First-principles data

r2SCAN+rVV10 predicts that the Mg-Bi compound Mg3Bi2 (Pn-3m, no. 224) (ISPIN = 1) has a volume of 30.6 Å³/atom.

DFT (r2SCAN) gives the Sc-Pd compound ScPd (Pm-3m, no. 221) a modulus of rigidity of 40 GPa and a Young's modulus of 107 GPa.

DFT (r2SCAN) predicts that the zirconium iron antimonide ZrFeSb (Pnma, no. 62) has a crystal density of 8.01 g cm⁻³, a ΔE vs. competing phases of 115 meV/atom, a crystal binding energy relative to isolated atoms of 4.73 eV atom⁻¹ and a D(EF) of 0.26 per eV per atom.

DFT (r2SCAN) predicts that the gadolinium boride GdB9 (Pm-3m, no. 221) has a volume of 9.2 Å³/atom.

r2SCAN+U gives Co2OCl2 (Fddd, no. 70) a crystal density of 4.13 g cm⁻³ and a ΔE vs. competing phases of 93 meV/atom.

r2SCAN+rVV10 predicts that LuAsO3 (R-3, no. 148) has a crystal density of 6.42 g cm⁻³ and a crystal binding energy relative to isolated atoms of 5.77 eV atom⁻¹.

r2SCANh predicts that Ra2YNbO6 (Fm-3m) has an E_f of -3.34 eV atom⁻¹.

r2SCAN+D4 predicts that LiBH4 (P42/nmc) has a volume of 7.5 Å³/atom.

DFT (r2SCAN) predicts that GdSeF (P4/nmm, no. 129) has an E_f of -3.16 eV atom⁻¹.

DFT (PBE) predicts that the yttrium platinum bismuth antimonide Y3Pt3BiSb2 (I-4m2, no. 119) has an E_f of -1.16 eV atom⁻¹.

DFT (r2SCAN) gives the nickel indium sulfide NiIn2S4 (P-3m1, no. 164) a crystal density of 4.30 g cm⁻³ and a crystal binding energy relative to isolated atoms of 3.68 eV atom⁻¹. As measured, NiIn2S4 (inverse spinel, Fd-3m) has a density of 4.8 g/cm³.

DFT (r2SCAN) gives the calcium lanthanum fluoride CaLaF5 (I41md, no. 109) a volume of 13.0 Å³/atom.

DFT (r2SCAN) predicts that the sodium manganese rhenium oxide Na2MnReO6 (P-1, no. 2) has a volume of 10.6 Å³/atom.

hybrid DFT (HSE06) gives NaLiSiF6 (P312, no. 149) a theoretical band-gap energy of 10.10 eV.

DFT (PBE) predicts that the barium tantalum oxide BaTa2O6 (C2/m, no. 12) has a crystal density of 6.83 g cm⁻³, a ΔE vs. competing phases of 45 meV/atom and a crystal binding energy relative to isolated atoms of 7.07 eV atom⁻¹. As measured, BaTa2O6 (hexagonal, P6/mmm) has a density of 7.65 g/cm³ (experimental density).

r2SCAN+rVV10 gives the yttrium copper cobalt oxide Y2CuCoO6 (R-3, no. 148) a magnetic moment of 0.20 μB/atom.

rev-vdW-DF2 predicts that the sodium lutetium sulfide NaLuS2 (R-3m, no. 166) has an E_f of -1.92 eV atom⁻¹.

DFT (PBE) gives the scandium gold silicide Sc2AuSi2 (I4/mmm, no. 139) a volume of 20.8 Å³/atom.

DFT (r2SCAN) gives the calcium uranium nitride CaU2N4 (R-3m, no. 166) a magnetic moment of 0.00 μB/atom.

r2SCAN+rVV10 predicts that the chromium iodide CrI2 (P-31c, no. 163) has a volume of 31.8 Å³/atom. When CrI2 (Cmc21) is measured, the volume is 33.43 Å³/atom (diffraction).

DFT (r2SCAN) gives Mn4Zn3Al (Im-3m) an E_f of -0.13 eV atom⁻¹.

DFT (r2SCAN) gives the titanium beryllium aluminum silicide Ti2BeAl4Si (P4/mmm, no. 123) a modulus of rigidity of 88 GPa and a Young's modulus of 213 GPa.

r2SCAN+D4 gives SbICl8 (Cm) a magnetic moment of 0.00 μB/atom.

DFT (r2SCAN) gives the lanthanum gadolinium aluminum oxide LaGdAl2O6 (R32, no. 155) a theoretical smallest valence-to-conduction band separation at the same k-point of 4.24 eV.

DFT (PBE) predicts that the Ti-Cu-In compound TiCuIn (F-43m, no. 216) has a magnetic moment of 0.00 μB/atom.

r2SCAN+rVV10 gives the silver scandium selenide AgScSe2 (P212121, no. 19) a volume of 21.9 Å³/atom.

r2SCAN+rVV10 gives the tin vanadium oxide SnVO3 (P4mm, no. 99) a volume of 13.2 Å³/atom.

DFT (r2SCAN) predicts that the hafnium technetium boride HfTc3B2 (P6/mmm, no. 191) has a volume of 12.9 Å³/atom.

r2SCAN, Reuss's bound at 300 K gives BaSiF6 (R-3m) a r2SCAN Reuss-averaged bulk modulus at 300 K of 55.4 GPa.

DFT (r2SCAN) predicts that NaMnCl3 (R-3) has a largest atomic magnetic moment of 4.45 μ_B, a magnetization of 0.00 T and a FM stabilisation energy against the most favourable competing order of -1 meV per magnetic atom.

DFT (PBE) gives the cesium iron zinc arsenide CsFe2Zn2As3 (P4mm, no. 99) a volume of 21.9 Å³/atom.

DFT (r2SCAN) predicts that NiMnS2 (P-3m1) has a volume of 16.3 Å³/atom.